formula  space group  experimental value  theory  result
Ag  Fm-3m  density = 10520 kg/m³ (293 K, 99.9% purity), a = 4.078 Å (fcc, 293 K)  DFT (PBEsol)  mass per unit volume 10.75 g/cm³; average nearest-neighbor distance ⟨dNN⟩ 2.867 Å; lattice parameter a 4.054 Å; avg. NN distance at the Ag site (12 neighbors) 2.867 Å
ScAlN2  P-6m2  -  DFT (PBEsol)  mass per unit volume 3.566 g/cm³; average nearest-neighbor distance ⟨dNN⟩ 2.032 Å; lattice parameter a 3.520 Å; cell parameter along the c axis 4.337 Å; avg. NN distance at the Sc site (5 neighbors) 2.087 Å
monoclinic PbSi5  C2/m  -  DFT (PBEsol)  mass per unit volume 4.236 g/cm³; average nearest-neighbor distance ⟨dNN⟩ 2.392 Å; lattice parameter a 17.56 Å; cell parameter along the b axis 3.986 Å; cell parameter along the c axis 7.995 Å; lattice angle β of the conventional cell 103.1 deg
rhombohedral AsSbI6  R3  -  PBE+D3(BJ)  mass per unit volume 5.197 g/cm³; average nearest-neighbor distance ⟨dNN⟩ 2.889 Å; lattice parameter a 7.251 Å; cell parameter along the c axis 20.17 Å; avg. NN distance at the As site (6 neighbors) 2.878 Å
trigonal ordered Sn1.5Ge0.5C  P3m1  -  DFT (PBEsol)  mass per unit volume 6.476 g/cm³; average nearest-neighbor distance ⟨dNN⟩ 2.324 Å; lattice parameter a 3.534 Å; cell parameter along the c axis 21.47 Å; average distance from the Sn site to the atoms in its nearest-neighbour shell 2.328 Å
monoclinic lanthanum tantalate  P21/c  a = 7.63, b = 5.579, c = 7.822 Å (monoclinic P21/c, ceramic, 303 K, powder diffraction, on the paper's own axes)  DFT (PBE)  mass per unit volume 7.613 g/cm³; average nearest-neighbor distance ⟨dNN⟩ 2.040 Å; lattice parameter a 7.764 Å; cell parameter along the b axis 5.590 Å; cell parameter along the c axis 7.863 Å; lattice angle β of the conventional cell 101.1 deg
rhombohedral Cr3TiSi4  R3  -  DFT (PBEsol)  mass per unit volume 5.243 g/cm³; average nearest-neighbor distance ⟨dNN⟩ 2.338 Å; lattice parameter a 6.513 Å; cell parameter along the c axis 8.178 Å; avg. NN distance at the Ti site (13 neighbors) 2.663 Å
CsPb2Cl5  I4/mcm  a = 8.107, c = 14.698 Å (223 K, diffraction)  DFT-LDA  mass per unit volume 5.462 g/cm³; average nearest-neighbor distance ⟨dNN⟩ 2.877 Å; lattice parameter a 7.909 Å; cell parameter along the c axis 14.09 Å; average distance from the Cl site to the atoms in its nearest-neighbour shell 2.865 Å